Simulation summary

Formula & Space group & Method & Remark & Top optical phonon [cm-1] & experiment \\
\hline
rhombohedral Ti$_{3}$Zn$_{2}$O$_{8}$ & R-3m, rhombohedral & r²SCAN & without LO-TO splitting & 715 & - \\
triclinic ScPS$_{4}$ & P-1, triclinic & r2SCAN+D4 & without LO-TO splitting & 608 & - \\
ZnPt(CN)4 & P42/mcm & r²SCAN & without LO-TO splitting & 2292 & - \\
cubic PdGeS & P2$_{1}$3, cubic & r²SCAN & without LO-TO splitting & 336 & - \\
Ba2ZnWO6 & Fm-3m & r²SCAN & without LO-TO splitting & 813 & highest zone-centre phonon = 822 cm⁻¹ (powder, Raman) \\
orthorhombic Pb$_{3}$O$_{4}$ & Pbam, orthorhombic & r²SCAN & without LO-TO splitting & 516 & Pb3O4 (minium, P42/mbc): highest zone-centre phonon = 548 cm⁻¹ (powder, 295 K, micro-Raman) \\
tetragonal TaO$_{5}$As & P4/n, tetragonal & r²SCAN & without LO-TO splitting & 990 & - \\
tetragonal TiGeO$_{4}$ & I-4m2, tetragonal & r²SCAN & without LO-TO splitting & 753 & - \\
monoclinic BiIrAs & P2$_{1}$/c, monoclinic & r²SCAN & without LO-TO splitting & 283 & - \\
rhombohedral AlLiRb$_{2}$F$_{6}$ & R-3m, rhombohedral & r²SCAN & without LO-TO splitting & 652 & - \\
monoclinic PtNa$_{2}$Br$_{6}$ & P2$_{1}$/c, monoclinic & r2SCAN+rVV10 & without LO-TO splitting & 232 & - \\
olivine-type MgCaGeO$_{4}$ & - & HSE06 & without LO-TO splitting & 788 & - \\
K3F7 & C2/m & r2SCAN+rVV10 & without LO-TO splitting & 513 & - \\
LiBaCl3 & R-3c & r²SCAN & without LO-TO splitting & 314 & - \\
tetragonal AlNaSe$_{2}$ & I-42d, tetragonal & r2SCAN+rVV10 & without LO-TO splitting & 386 & - \\
orthorhombic PbTlCl$_{3}$ & Cmcm, orthorhombic & r2SCAN+rVV10 & without LO-TO splitting & 233 & - \\
SnP2O7 & R-3 & r2SCAN+rVV10 & without LO-TO splitting & 1181 & - \\
monoclinic Hf$_{3}$NaCs$_{4}$H$_{2}$F$_{19}$ & P2$_{1}$/m, monoclinic & r²SCAN & without LO-TO splitting & 2916 & - \\
rhombohedral NaAlS$_{2}$O$_{8}$ & R-3, rhombohedral & r²SCAN & without LO-TO splitting & 1304 & - \\
monoclinic AlNaF$_{4}$ & C2, monoclinic & r²SCAN & without LO-TO splitting & 695 & - \\
monoclinic LiGaC$_{2}$N$_{4}$ & C2/m, monoclinic & r2SCAN+D4 & without LO-TO splitting & 2141 & - \\
orthorhombic In$_{2}$Sr$_{3}$P$_{4}$ & Pnnm, orthorhombic & r²SCAN & without LO-TO splitting & 320 & - \\
2H-TaLiS$_{2}$ & - & r²SCAN & without LO-TO splitting & 465 & - \\
Bi2ZrO4Cl2 & P4/mmm & r2SCAN+rVV10 & without LO-TO splitting & 620 & - \\
BeCN2 & I-4m2 & HSE06 & without LO-TO splitting & 2170 & - \\
orthorhombic WLa$_{2}$O$_{6}$ & Ccce, orthorhombic & r²SCAN & without LO-TO splitting & 918 & - \\
orthorhombic TiLi$_{2}$O$_{3}$ & Cmc2$_{1}$, orthorhombic & r²SCAN & without LO-TO splitting & 825 & - \\
tetragonal Al$_{2}$BeTe$_{4}$ & I-4, tetragonal & r2SCAN+rVV10 & without LO-TO splitting & 454 & - \\
cubic GaCsO$_{2}$ & Fd-3m, cubic & r²SCAN & without LO-TO splitting & 898 & - \\
tetragonal ordered K$_{0.5}$Na$_{0.5}$TlSe$_{2}$ & I422, tetragonal & r2SCAN+rVV10 & without LO-TO splitting & 202 & - \\
rhombohedral BeNaF$_{3}$ & R3, rhombohedral & r2SCAN+rVV10 & without LO-TO splitting & 998 & - \\
tetragonal NbTiInO$_{6}$ & P4$_{2}$, tetragonal & r²SCAN & without LO-TO splitting & 827 & - \\